Calculated properties

Calculations on Ca3Sn in P63/mmc with r2SCAN+SOC yield a calculated E_gap of 0.00 eV. Calculations on intermetallic Au5Ag6Zn in Immm with r²SCAN yield a calculated E_gap of 0.00 eV. With LDA, we obtain for indium telluride (In2Te) in P-3m1 a calculated E_gap of 0.00 eV. Calculations on a (110)-oriented surface of intermetallic Sc3RhNi2 in P4/mmm (thickness t = 8.9 Å) with HSE yield a calculated E_gap of 0.00 eV. Calculations on magnesium manganese oxide (MgMn2O8) in P-3m1 with HSEsol yield a calculated E_gap of 2.80 eV. Calculations on a (100)-oriented surface of antimony oxysulfide in Cmc2_1 (thickness t = 5.8 Å) with HSE (remark: doubtful: the cells may differ in a second way, such as a distortion that only some of them made, so their differences needn't come from the stated change) yield a calculated E_gap of 1.51 eV. Calculations on Sc2Ti6As3P in Amm2 with r²SCAN yield a calculated E_gap of 0.00 eV. With r2SCAN+D3(BJ)-ATM, we obtain for HfAuAl in P-62m a calculated E_gap of 0.00 eV. Calculations on a (100)-oriented surface of strontium palladium phosphide (Sr2Pd4P3) in I-4m2 (thickness t = 6.3 Å) with HSE yield a calculated E_gap of 0.00 eV. Calculations on a (001)-oriented surface of iridium nickel oxide (IrNiO4) in P2/c (thickness t = 7.5 Å) with GGA-PBEsol yield a calculated E_gap of 0.00 eV. Calculations on the (001) surface of PdSbF6 in Fm-3m (4.2 Å film) with HSE yield a calculated E_gap of 0.00 eV. With HSE, we obtain for the (311) surface of BaSr in Fd-3m (11.5 Å film) a calculated E_gap of 0.00 eV. Calculations on a (010)-oriented surface of yttrium(III) telluride in Fddd (thickness t = 12.1 Å) with HSE yield a calculated E_gap of 1.51 eV. With HSE12s, we obtain for aluminum phosphide in P4_2/mnm a calculated E_gap of 2.49 eV. In experiments on AlP (F-43m), the band gap is 2.45 eV (300 K, indirect absorption edge). Calculations on a (110)-oriented surface of zirconium tantalum niobium nitride (ZrTa2NbN4) in P4mm (thickness t = 8.8 Å) with GGA-PBEsol yield a calculated E_gap of 0.00 eV. With HSE, we obtain for a (001)-oriented surface of intermetallic MgAg8Sn2 in C2/m (thickness t = 12.7 Å) a calculated E_gap of 0.00 eV.